When Au5Si [P-62m] is calculated with r2SCAN-L, the V/N is 17.8 Å^3/atom.

We ran r2SCAN on BaS3 [Aea2] and found that its V/N is 28.6 Å^3/atom. When BaS3 (P21212) is measured, the volume is 24.16 Å³/atom (diffraction).

We ran OFR2 on GeRb2Te4Zn [I-42m] and found that its V/N is 33.0 Å^3/atom.

We ran PET-OMat-S (machine-learned potential) on RhSc2Zn3 [R-3m] and found that its V/N is 16.7 Å^3/atom.

We ran r2SCAN on La6MnN2Zn [I4/mmm] (under biaxial strain of -1.2% in the (110) plane) (remark: doubtful) and found that its V/N is 24.7 Å^3/atom.

We ran PBEsol on CsGeSbI6 [P312] (at 2 GPa) and found that its V/N is 40.9 Å^3/atom.

We ran SevenNet-0+D3(BJ) (machine-learned potential) on BiSSbSeTe [Cm] and found that its V/N is 28.4 Å^3/atom.

When OPb [P6_3/mmc] is calculated with LDA, the V/N is 16.4 Å^3/atom. As measured, OPb (P4/nmm) has a volume of 19.83 Å³/atom (295 K, diffraction).

We ran PBEsol on AgCu3In [Cm] (at 20 GPa) and found that its V/N is 12.7 Å^3/atom.

When Pd is calculated with BEEF-vdW, the V/N is 15.8 Å^3/atom. Experiment gives it a volume of 14.71 Å³/atom (diffraction).

When MgNY3 [Pm-3m] is calculated with PBEsol, the V/N is 22.4 Å^3/atom.

When CoRuScZr [P4mm] (under biaxial strain of +1.2% in the (100) plane) is calculated with HSE06, the V/N is 16.4 Å^3/atom.

When F4Si [I-43m] (at 6 GPa) is calculated with PET-OMat-S+D3(BJ) (machine-learned potential), the V/N is 12.2 Å^3/atom. Measurements on F4Si (I-43m) at ambient pressure find a volume of 15.83 Å³/atom (diffraction).

We ran PET-OMAD-S (machine-learned potential) on AuCuHgS4Sn [I-4] and found that its V/N is 22.2 Å^3/atom.

When AsHgISr [R-3m] is calculated with HSE06+D3(BJ), the V/N is 30.8 Å^3/atom.

We ran r2SCAN-L on AgCs5I4 [I4/mmm] and found that its V/N is 57.4 Å^3/atom.